Computed values

Within PBE+U, B2CrLi3O6 [P21/c, #14] is found to have a net magnetic moment μ of 0.25 Bohr magnetons per atom. SrAg4PbO4 [C2] was studied in DFT (PBE), where its lowest zone-center optical phonon frequency (negative if imaginary) equals 42.05 cm-1. Within DFT (PBE), LaO6Sc2Y [Pm, #6] is found to have a cell volume per atom of 13.9 Å³ per atom. Within MACE-MPA-0+D3(BJ) (machine-learned potential), trigonal Se [P3221] (-1% uniaxial strain along [0001]) (remark: doubtful: it relaxed to a cell whose proportions differ from the given one's by over 8%) is found to have a cell volume per atom of 28.7 Å³ per atom. Measurements on unstrained Se (P3121) find a volume of 27.26 Å³/atom (diffraction). O2SnZn [P4mm, #99] was studied in HSE06@PBE, where its calculated minimum direct energy gap equals 2.426 eV. rock-salt KCl [Fm-3m] was studied in GW (G0W0 from LDA), where its calculated minimum direct energy gap equals 7.981 eV. Experiment gives it a band gap of 8.5 eV. 4H-CSi [P63mc, #186] was studied in HSE06 hybrid DFT, where its calculated minimum direct energy gap equals 4.417 eV. When CSi (3C, F-43m) is measured, the smallest direct gap is 6.0 eV (298 K). Na2Te [Pnma, #62] was studied in SevenNet-l3i5 (machine-learned potential), where its cell volume per atom equals 30.1 Å³ per atom. In the lab, Na2Te (Fm-3m) shows a volume of 32.42 Å³/atom (diffraction). Within PBE+D3(BJ), SeTeW [P3m1, #156] (at 2 gigapascals) is found to have a cell volume per atom of 21.2 Å³ per atom. antifluorite Li2Te [Fm-3m] (+1.5% uniaxial strain along [001]) was studied in PBEsol+D3(BJ), where its strain-induced change in total energy equals 0.587 meV per atom and its tension-positive uniaxial stress equals 0.581 GPa. CGeSnTa [Pmm2, #25] was studied in DFT-LDA, where its density of states N(E) averaged over approximately E_F ± 0.2 eV equals 0.583 states/eV per atom. Within PET-OMAD-S (machine-learned potential), CsInSeTe [Fmmm, #69] (remark: without LO-TO splitting) is found to have a highest phonon wavenumber at q = 0 (without LO–TO splitting) of 210 cm-1. Within PBE+D3(BJ), Se8TaW3 [Pmm2, #25] ((010) biaxial strain, ε_∥ = +3%, ε_⊥ = 0) is found to have a strain-induced change in total energy of 24.46 meV per atom and an average of the two in-plane principal stresses (tension taken as positive) of 6.126 GPa. kalsilite (AlKO4Si) [P63, #173] was studied in DFT (PBE), where its a equals 5.229 Å, its c equals 8.860 Å, its crystallographic density D_x equals 2.503 g/cc and its mean nearest-neighbour distance equals 1.846 Å. Measurements on it find a = 5.16, c = 8.703 Å (kalsilite, hexagonal) and a density of 2.61 g/cm³ (kalsilite, hexagonal, specific gravity of mineral). BaIr6Si4Ti [P6/mmm, #191] was studied in PET-OMAD-S (machine-learned potential), where its cell volume per atom equals 16.1 Å³ per atom. Within rev-vdW-DF2, HgCdTe2 [Ima2] is found to have a cell volume per atom of 36.5 Å³ per atom. simple cubic Bi was studied in LAK, where its density of states N(E) averaged over approximately E_F ± 0.2 eV equals 0.501 states/eV per atom and its average Fermi velocity equals 18.16 10⁵ m/s. Within r2SCAN meta-GGA, FePd3PtNi3 [P-4m2] (on the lattice of FeCo3PtNi3) is found to have a net magnetic moment μ of 0.78 Bohr magnetons per atom. Within PET-OMat-S (machine-learned potential), Ge2N8Si3Sn [C2, #5] ((001) biaxial strain, ε_∥ = -2.4%, ε_⊥ = 0) is found to have a strain-induced change in total energy of 20.45 meV per atom and an average of the two in-plane principal stresses (tension taken as positive) of -12.69 GPa. Within DFT (PBE), NiPt [P4/mmm, #123] (using the NiFe cell parameters) is found to have a mean nearest-neighbour distance of 2.515 Å and an average Pt-site bond length (12 nearest neighbors) of 2.520 Å. Within GFN1-xTB (tight binding), NbS8W3 [P-6m2, #187] ((0001) biaxial strain, ε_∥ = +3%, ε_⊥ = 0) is found to have a density of states N(E) averaged over approximately E_F ± 0.4 eV of 0.261 states/eV per atom, a strain-induced change in total energy of 20.04 meV per atom and an average of the two in-plane principal stresses (tension taken as positive) of 5.869 GPa. Within DFT (PBEsol), GeO8SiSn2 [C2, #5] (-1.5% [100] uniaxial strain) is found to have a longest O bond length in the first coordination shell of 1.968 Å. B2 RhY [Pm-3m, #221] (at 8 gigapascals) was studied in PW91, where its cell volume per atom equals 19.0 Å³ per atom. In the lab, RhY (Pm-3m) at ambient pressure shows a volume of 19.77 Å³/atom (diffraction). PbHfO3 [Amm2] (+2.4% biaxial strain in the (100) plane) was studied in r2SCAN meta-GGA, where its effective mass of electrons equals 0.36 m₀.